Computed values

W2NbSi6 (Fmmm)
functional: GGA-PBE
calculated band gap: 0.0 eV

Pb2SeTe (P-4m2)
functional: HSE06
calculated smallest direct gap: 1.040 eV
measured: PbSe0.5Te0.5 (alloy, Fm-3m): band gap = 0.3 eV (300 K, optical gap)

β-silicon nitride, -1% biaxial strain in the (0001) plane
functional: GFN1-xTB (tight binding)
hole mass (harmonic mean over directions): 1.655 m_e
energy relative to the unstrained cell: 2.920 meV/atom
mean in-plane stress, positive in tension: -4.168 GPa

VWN2 (Pmm2)
functional: r²SCAN
lattice constant a: 2.760 Å
lattice constant b: 2.817 Å
lattice constant c: 4.854 Å
density: 11.56 g/cm³
mean distance to the nearest neighbour: 2.119 Å
shortest distance from V to its first shell of neighbours: 2.115 Å

tetragonal BaO2 (I4/mmm)
functional: optB88-vdW
hole mass (harmonic mean over directions): 3.071 m_e

MnP-type CrP (Pnma)
functional: r²SCAN
calculated band gap: 0.0 eV

In2AlAs3 (Cc), +1% biaxial strain in the (010) plane
functional: GGA-PBEsol
calculated smallest direct gap: 0.212 eV

Hg3SeTe2 (P3m1), on the lattice of Cd3SeTe2
functional: GGA-PBE
mean distance to the nearest neighbour: 2.776 Å
mean distance from the Hg site to its 4 nearest neighbours: 2.808 Å